{"formula": "rhombohedral ordered Mg₀.₅Cd₀.₅Se(112̄0) surface", "sg": "R3m", "case": "film thickness 6.4 Å", "xc": "WC", "E_vac − E_CBM [eV]": 3.8}
{"formula": "Pb3Sn2Se2Te3", "sg": "Imm2", "case": "(010) surface, 12.5 Å film", "xc": "SCAN", "E_vac − E_CBM [eV]": 3.5}
{"formula": "KF", "case": "slab model of the (110) surface, approx. thickness 11 Å, Ag instead of the outermost K", "xc": "DFT-PBE", "E_vac − E_CBM [eV]": 4.3}
{"formula": "monoclinic In₂O₃(1 1 0) surface", "sg": "C2/m", "case": "film thickness 9.5 Å", "xc": "LAK", "E_vac − E_CBM [eV]": 4.8, "experiment": "In2O3 (Ia-3): electron affinity = 4.5 eV"}
{"formula": "brookite TiO₂(0 1 0) surface", "case": "film thickness 4.6 Å", "xc": "DFT-HSE06", "E_vac − E_CBM [eV]": 4.3, "experiment": "TiO2 (rutile, P42/mnm): electron affinity = 4 eV"}
{"formula": "Pb2SSe", "sg": "P4/mmm", "case": "(110) surface, 12.0 Å film", "xc": "DFT-PBEsol", "E_vac − E_CBM [eV]": 3.5}
{"formula": "zinc-blende GaN", "sg": "F-43m", "case": "(110) surface, 8.0 Å film", "xc": "DFT-PBE", "E_vac − E_CBM [eV]": 4.3, "experiment": "GaN (P63mc): electron affinity = 4.1 eV"}
{"formula": "alpha-LiGaO₂(112̄0) surface", "case": "film thickness 5.8 Å", "xc": "HSE06@PBE", "E_vac − E_CBM [eV]": 3.1}
{"formula": "BaSiN2", "sg": "Cmce", "case": "(001) surface, 11.3 Å film", "xc": "DFT-PBE", "E_vac − E_CBM [eV]": 1.1}
{"formula": "Cs2HF", "sg": "R-3m", "case": "(11-20) surface, 8.6 Å film", "xc": "DFT-PBEsol", "E_vac − E_CBM [eV]": 0.7}
{"formula": "monoclinic ordered In₀.₇₅Ga₀.₂₅P(0 1 0) surface", "sg": "Cm", "case": "film thickness 10.2 Å", "xc": "PBE+D3", "E_vac − E_CBM [eV]": 4.1}
{"formula": "Ga4PAs2Sb", "sg": "Cm", "case": "(010) surface, 4.1 Å film", "xc": "DFT-PBE", "E_vac − E_CBM [eV]": 3.8}
{"formula": "chalcostibite CuSbS₂(0 1 0) surface", "case": "film thickness 5.7 Å", "xc": "PBE+D3", "E_vac − E_CBM [eV]": 4.1, "experiment": "CuSbS2 (Pnma): electron affinity = 3.43 eV (XPS)"}
{"formula": "MgO", "case": "slab model of the (110) surface, slab thickness of about 14 Å", "xc": "DFT-PBE", "E_vac − E_CBM [eV]": 2.6}
{"formula": "Li2GeO3", "sg": "Cmc21", "case": "(100) surface, 9.6 Å film", "xc": "PBE+D3", "E_vac − E_CBM [eV]": 2.5}
{"formula": "orthorhombic ordered AlP₀.₅As₀.₅(1 1 0) surface", "sg": "Pmn2₁", "case": "film thickness 10.2 Å", "xc": "DFT-r2SCAN", "E_vac − E_CBM [eV]": 3.7}
{"formula": "CaF₂", "case": "slab model of the (010) surface, slab thickness of about 7 Å", "xc": "DFT-PBEsol", "E_vac − E_CBM [eV]": 1.2}
{"formula": "Cd3SeS2", "sg": "Imm2", "case": "(100) surface, 4.2 Å film", "xc": "DFT-PBEsol", "E_vac − E_CBM [eV]": 3.9}
{"formula": "Sn2CGe", "sg": "R3m", "case": "(11-20) surface, 3.9 Å film", "xc": "DFT-PBE", "E_vac − E_CBM [eV]": 4.0}
{"formula": "α-quartz GeO2", "sg": "P3221", "case": "(0001) surface, 9.6 Å film", "xc": "WC", "E_vac − E_CBM [eV]": 4.8}
{"formula": "wurtzite ZnO(101̄0) surface", "case": "film thickness 8.4 Å", "xc": "HSE06@PBE", "E_vac − E_CBM [eV]": 4.6, "experiment": "electron affinity = 4.6 eV ((10-10) face)"}
{"formula": "rhombohedral La₂GeBr₂", "sg": "R3̄m", "case": "2D slab, 1-layer slab", "xc": "BLYP+D3", "E_vac − E_CBM [eV]": 3.9}
{"formula": "rutile-type SiO₂(0 0 1) surface", "case": "film thickness 9.4 Å", "xc": "DFT-r2SCAN", "E_vac − E_CBM [eV]": 3.7, "experiment": "SiO2 (amorphous): electron affinity = 0.9 eV (300 K, approximate)"}
{"formula": "diamond cubic Si(1 1 0) surface", "sg": "Fd3̄m", "case": "slab thickness 7.7 Å, H-passivated", "xc": "DFT-PBE", "E_vac − E_CBM [eV]": 3.6}
{"formula": "zinc-blende AlP(1 1 0) surface", "case": "film thickness 17.4 Å", "xc": "DFT-HSE06", "E_vac − E_CBM [eV]": 4.3}
{"formula": "trigonal SrCa₂F₆(101̄0) surface", "sg": "P3̄m1", "case": "film thickness 13.6 Å", "xc": "PW91", "E_vac − E_CBM [eV]": 0.6}
{"formula": "Ag2InAlSe4", "sg": "I-4", "case": "(100) surface, 12.0 Å film", "xc": "HSE06@PBE", "E_vac − E_CBM [eV]": 5.1}
{"formula": "tetragonal ordered ZnS₀.₈Te₀.₂(1 0 0) surface", "sg": "I4̄m2", "case": "film thickness 5.9 Å", "xc": "DFT-PBE", "remark": "doubtful: the cells may differ in a second way, such as a distortion that only some of them made, so their differences needn't come from the stated change", "E_vac − E_CBM [eV]": 3.6}
{"formula": "trigonal Zn₂PBr", "sg": "P3m1", "case": "2D slab, 3 ML", "xc": "PBEsol+D3(BJ)", "E_vac − E_CBM [eV]": 4.1}
{"formula": "InSbSTe₂", "case": "2D slab", "xc": "BLYP", "remark": "doubtful", "E_vac − E_CBM [eV]": 5.3}
{"formula": "rhombohedral ordered Mg₀.₅Zn₀.₅O(112̄0) surface", "sg": "R3m", "case": "film thickness 4.9 Å", "xc": "DFT-r2SCAN", "E_vac − E_CBM [eV]": 3.1}
{"formula": "trigonal B₃BiAsSb(112̄0) surface", "sg": "P3m1", "case": "film thickness 3.7 Å", "xc": "DFT-HSE06", "E_vac − E_CBM [eV]": 3.6}